Calculated properties

Q: What does MACE-MPA-0 (machine-learned potential) give for orthorhombic ReTi₂WS₈ [Pmm2] (remark: doubtful: it includes the strain energy of another functional's geometry)?
A: The formation energy is -0.87 eV/atom.

Q: What does HSEsol give for trigonal V₂ZrSSe₅ [P3m1]?
A: The net magnetic moment μ is 0.23 μB/atom.

Task: estimate the rev-vdW-DF2 result for 1T-TaSe2 [P-3m1].
Answer: calculated band gap Eg 0.00 eV
As measured, TaSe2 (P63/mmc) has a band gap of 0 eV (a metal, no gap).

Q: What does r2SCAN+D3(BJ) give for monoclinic ZrTaSe₄ [P2/m]?
A: The average Zr-site bond length (6 nearest neighbors) is 2.675 angstrom.